First-principles data

| Crystal | Symmetry | Functional | Bulk modulus [GPa] | experiment |
|---|---|---|---|---|
| KGaV2O7 | P21/c | r2SCAN+U | 71 | - |
| Mg3AlN3 | R3m | r2SCAN | 137 | - |
| FeB4 | Pnnm | r2SCAN | 283 | bulk modulus 252 GPa (orthorhombic Pnnm, 300 K, single crystal X-ray diffraction in diamond anvil cell) |
| Ag3YOBr3Cl | #129 | r2SCAN | 41 | - |
| CoTlO3 | #62 | r2SCAN+U | 211 | - |
| Al2GaZn | #166 | r2SCAN+rVV10 | 85 | - |
| Cu3PdMg2 | #194 | r2SCAN | 110 | - |
| HgNaAsS4 | #82 | r2SCAN+rVV10 | 27 | - |